| formula | space group | case | functional | remark | result | experiment |
|---|---|---|---|---|---|---|
| CoAl | - | (001) film, about 12 Å thick (on the ordered crystal's own axes), with Ti for the outermost Al | PBEsol | - | work function 3.8 eV | - |
| Zn4Hg4S4Te3Se | P3m1 | - | MACE-MPA-0 (machine-learned potential) | - | G_Hill 16.84 GPa; isotropic Young's modulus in the Voigt–Reuss–Hill (VRH) scheme 45.04 GPa; C11 67.06 GPa; C12 35.33 GPa; C13 29.65 GPa; C33 94.24 GPa | - |
| Al4As3P | P-43m | Sn substituting for Al, 1 in 16 | PBE+U | doubtful: the moment doesn't fit the electron count, so bands are partly filled on this k-mesh | net magnetic moment of the simulation cell (spin only) 0.703 μ_B; max. atomic spin moment ms 0.102 μ_B | - |
| ordered Mg0.5Cd0.25Zn0.25S (11-20) surface | R-3m | t_film = 7.4 Å | PBEsol | - | surface energy γ 0.7 J m-2 | - |
| Ta2V3Si | P6_3/mmc | - | PET-MAD-S 1.6 (machine-learned potential) | - | atomic volume 15 Å³/atom | - |
| WO3 (tungstia) | Cmcm | neutral Vac_O center (next to 1 W), W-rich environment, 32 atoms per supercell | PBE | doubtful | defect formation enthalpy ΔHf 1.2 eV | - |
| LaY2LuO6 | P3m1 | neutral Lu_i center, 30-atom cell, μi = μi(pure element) | PBEsol | doubtful | defect formation enthalpy ΔHf 4.0 eV | - |
| Ga4As3Sb | Cm | (010) surface, 10.2 Å film | PBEsol | - | electron affinity χ 4.0 eV | - |
| Ge3STe2 | Cm | (010) surface, 8.1 Å film | PBEsol | - | mean NN distance 2.606 Å; distance between the top and bottom atomic planes of the slab 6.461 Å; min. internuclear distance 2.429 Å | - |
| Ba3SnO5 | I4/mcm | - | PBEsol | - | ΔHf -2.4 eV per atom | - |
| wurtzite boron nitride | - | Si_N center, site fraction 1/18 | PBEsol | - | lattice constant a 2.584 Å; c-axis lattice parameter 4.300 Å; avg. dopant–NN distance (4 neighbors) 1.841 Å; relative change in mean atomic volume 5.626 % | - |
| Bi2ScAlO6 | I4/m | - | PBE | doubtful: it includes the strain energy of another functional's geometry | ΔHf -2.0 eV per atom | - |
| thortveitite-type scandium pyrosilicate | - | - | PBEsol | - | calculated energy gap 4.4 eV | - |
| IrPtAl3 | P3m1 | - | PBE | - | ΔHf -0.9 eV per atom | - |
| Ge3N4 (trigermanium tetranitride) | I-43d | neutral Vac_N center, cell size N_atoms = 28 | PBEsol | doubtful | net magnetic moment of the simulation cell (spin only) 0.926 μ_B | - |
| SnSe2 (stannic selenide) | I-42d | (110)-oriented surface, t_film = 10.2 Å | PBEsol | - | mean NN distance 2.492 Å; distance between the top and bottom atomic planes of the slab 9.104 Å; min. internuclear distance 2.348 Å | - |
| AlTaO4 (aluminum orthotantalate) | I4_1md | neutral Ta_Al center, cell size N_atoms = 36 | HSE06@PBE | - | calculated maximum gap around the Fermi energy 3.273 eV; calculated energy gap between occupied and unoccupied states 1.018 eV | - |
| WN (tungsten mononitride) | P6_3/mmc | neutral Vac_W center, N-rich environment, 36 atoms per supercell | PBE | doubtful: it includes the strain energy of another functional's geometry | defect formation enthalpy ΔHf -2.1 eV | - |
| HfTi2N3 (110) surface | I4/mmm | t_film = 6.5 Å | PBEsol | - | work function 2.6 eV | - |
| Bi2Te2Se | R-3m | nanosheet, 2 ML | PBE+D3(BJ) | - | electron affinity χ 4.6 eV | - |
| ordered Mg0.5Zn0.5Ge2O5 | Amm2 | neutral Vac_O center (site 6 of 6), cell size N_atoms = 48 | r2SCAN | - | mean outward NN displacement Δr around the defect 0.064 Å; max. displacement of host atoms 0.782 Å | - |
| ordered PbS0.5Se0.5 | Pm | - | HSE06 | - | calculated maximum gap around the Fermi energy 0.978 eV; calculated energy gap between occupied and unoccupied states 0.978 eV | PbS0.5Se0.5 (alloy, Fm-3m): band gap = 0.33 eV (300 K) |
| BiSbTe3 | R-3m | nanosheet, 1 ML | LDA | - | conduction-band effective mass 0.09 mₑ | - |
| In10SbP3As6 | P1 | - | rSCAN | - | calculated energy gap 0.3 eV | - |